crystal, symmetry, system, theory, remark, mean atomic volume [Å³ per atom], observed
AgLiO6Ta2, R3, -1% biaxial strain in the (0001) plane, MACE-MPA-0 (machine-learned potential), -, 11.8, -
In3Ni, P6_3/mmc, -, PBEsol, -, 23.0, -
MoN2Nb, P6_3/mmc, +0.8% uniaxial strain along [0001], MACE-MPA-0 (machine-learned potential), -, 10.4, -
PbSiGe2, R3m, -3% biaxial strain in the (11-20) plane, PBE, -, 26.2, -
PbTi2SnO6, P4/mmm, -, PBE, -, 12.4, -
Mn2NbRu4Ta, R-3m, -, PBE, -, 14.9, -
AlSb, -, +1% uniaxial strain along [111], MACE-MPA-0 (machine-learned potential), -, 30.1, unstrained AlSb (F-43m): volume 28.86 Å³/atom (diffraction)
Cl2CuFV, P2/m, -, PBEsol, not the ground state, 17.3, -
Sn2Si3Ge5, Imm2, +3% uniaxial strain along [010], PBEsol, -, 24.3, -
InLiO2, I4_1/amd, -, WC, -, 10.9, -
MgO2Zn, Cm, +3% uniaxial strain along [010], rigid-ion Morse (force field), -, 11.9, -
WZrSe4, P3m1, -, vdW-DF-C09, -, 22.1, -